DFT results

The (11-20) surface of Rb3OI (P63/mmc) (15.4 Å film) was studied in r²SCAN, where its ionization potential equals 1.71 eV.
Within HSE, Cd substituting for Si in ZrSiO4 (I41/amd) (1 in 6) is found to have a calculated largest energy gap near the Fermi level of 3.050 eV, a calculated HOMO-LUMO gap of 2.329 eV, a total magnetization of the cell of 2 Bohr magnetons and a largest local magnetic moment (spin contribution) of 0.511 Bohr magnetons. As measured, undoped ZrSiO4 (I41/amd) has a band gap of 7.1 eV (estimate from synchrotron-excited luminescence spectra).
Within GGA-PBEsol, an Ir-on-Ge substitution (IrGe) in tetragonal Hf3Ge2 (P4/mbm) (substituted fraction x = 1/12) is found to have a ΔE_sub of 0.68 eV.
Within GGA-PBEsol, a neutral Hf vacancy (site 1 of 2) in a sheet of Hf3PtS8 (36-atom cell) is found to have an ionization potential of 5.75 eV.
Within GGA-PBEsol, tetragonal Sc3RuPd2 (P4/mmm) is found to have a density of electronic states g(E) within roughly 0.4 eV on either side of the Fermi level of 0.504 states/eV per atom.
Ga substituting for Zn in TiCu4ZnAl2 (P4/mmm) (1 in 4) was studied in r²SCAN, where its unit-cell parameter a equals 4.021 Å, its c equals 6.524 Å, its doped-site bond distance d_avg, averaged over the 12 nearest neighbours equals 2.652 Å and its change in cell volume per atom equals 0.290 %.
The (010) surface plane of monoclinic CoCu4Al5 (C2/m) (slab thickness = 6.0 Å) was studied in GGA-PBEsol, where its density of electronic states g(E) within roughly 0.2 eV on either side of the Fermi level equals 0.494 states/eV per atom.
monoclinic Y6C2N (C2/m) was studied in r²SCAN, where its unit-cell parameter a equals 15.87 Å, its unit cell dimension b equals 3.586 Å and its c equals 7.316 Å.
Within HSE, the (10-10) surface plane of hexagonal LaScCu4 (P6/mmm) (slab thickness = 14.6 Å) (remark: doubtful: it includes the strain energy of another functional's geometry) is found to have a specific surface energy of 1.22 J m-2.
A neutral C self-interstitial (C_i) in trigonal Hf3NbAl2C2 (P3m1) (vs. pure elements, 32 atoms/cell) was studied in PET-OMAD-S (machine-learned potential), where its formation energy equals 0.72 eV.
Within GGA-PBEsol, tetragonal V7Si (I4/mmm) is found to have an E_form of -0.19 eV atom⁻¹.
orthorhombic Y2CuO4 (Cmce) was studied in r²SCAN, where its density of electronic states g(E) within roughly 0.4 eV on either side of the Fermi level equals 0.135 states/eV per atom.
A neutral vacant Ca site (VCa) (3-fold site) in monoclinic SrCa4Ag2 (P21/m) (vs. pure elements, 28 atoms/cell) was studied in HSE (remark: doubtful: it includes the strain energy of another functional's geometry), where its formation energy equals 1.33 eV.
monoclinic ZrPt2S6 (C2/m) was studied in LDA (remark: doubtful: it includes the strain energy of another functional's geometry), where its E_form equals -0.86 eV atom⁻¹.
Within r²SCAN, tetragonal Sc4TiN5 (I4/mmm) is found to have a density of electronic states g(E) within roughly 0.4 eV on either side of the Fermi level of 0.157 states/eV per atom.
tetragonal Sc2NiIn (P4/mmm) was studied in HSE (remark: doubtful: it includes the strain energy of another functional's geometry), where its E_form equals -0.53 eV atom⁻¹.